Calculated properties

Compound & Symmetry & Case & measured & Theory & Remark & Result \\
\hline
LaHfNO2 & I212121 & - & - & DFT (PBEsol) & - & volume 14 Å³/atom \\
CdCuV2O7 & C2 & - & - & DFT (PBEsol) & doubtful: the run may have ended in a false, metastable or unconverged electronic or spin state & net moment 0.0 μB/atom \\
LiBaScTeO6 & F-43m & - & - & SevenNet-l3i5 (machine-learned potential) & - & volume 13 Å³/atom \\
GeF2 & Pnma & -0.75% biaxial strain in the (001) plane & unstrained GeF2 (orthorhombic, P212121): density 3.64 g/cm³ (298 K) & PBE+D3(BJ) & - & lattice constant a 8.371 Å; lattice constant b 5.298 Å; lattice constant c 4.402 Å; density 3.764 g/cm³; mean distance to the nearest neighbour 1.902 Å; shortest distance from Ge to its first shell of neighbours 1.858 Å \\
InGaNSb & R3m & (0001) biaxial strain, ε∥ = +2.4%, ε⊥ = 0 & - & DFT (PBEsol) & - & mean distance to the nearest neighbour 2.205 Å; shortest distance from Sb to its first shell of neighbours 2.595 Å; longest distance from Sb to its first shell of neighbours 2.890 Å \\
AlBSb2 & P3m1 & - & - & PET-OMat-S (machine-learned potential) & - & energy of formation 0.3 eV/atom \\
ZnH2O2 & - & atomically thin sheet & - & hybrid DFT (HSE06) & - & electron affinity 1.1 eV \\
GaInN2 & P3m1 & - & In0.5Ga0.5N (alloy, wurtzite, P63mc): band gap 1.75 eV (film, 295 K, optical absorption) & hybrid DFT (HSE06) & - & calculated smallest direct gap 1.257 eV \\
β-PtTi & - & - & - & WC & - & density of states within about 0.2 eV of the Fermi level 1.405 states/eV per atom; mean Fermi velocity 3.951 10⁵ m/s \\
rutile titania & - & biaxially strained by -2% in the (001) plane & unstrained TiO2 (rutile, P42/mnm): smallest direct gap 3.2 eV & DFT (PBEsol) & - & calculated smallest direct gap 1.863 eV \\
ordered TiSi0.75Ge0.25 & P2/m & - & - & DFT (PBE) & - & shortest distance from Si to its first shell of neighbours 2.597 Å; longest distance from Si to its first shell of neighbours 3.046 Å \\
AlN (aluminum nitride) & P63/mmc & uniaxial strain ∥ [11-20]: +1.5%, transverse dimensions constant & - & DFT (PBE) & - & hole mass (harmonic mean over directions) 0.654 m_e; energy relative to the unstrained cell 3.160 meV/atom; uniaxial stress, positive in tension 7.881 GPa \\
AgZn2GaO4 & P2/m & - & - & DFT-LDA & - & calculated band gap 0.6 eV \\
LiCuZr4S8 & F-43m & - & - & GFN1-xTB (tight binding) & - & bulk modulus 71 GPa \\
VZrS4 & P-3m1 & on the lattice of HfZrS4 & - & PBE+D3(BJ) & - & density of states within about 0.4 eV of the Fermi level 0.497 states/eV per atom; spin polarisation near the Fermi level 83.76 %; largest spin moment on one atom 1.263 μB \\
19H-silicon carbide & - & biaxially strained by +1.5% in the (0001) plane & unstrained SiC (P3m1): volume 10.34 Å³/atom (diffraction) & PET-MAD-S 1.6+D3(BJ) (machine-learned potential) & - & volume 11 Å³/atom \\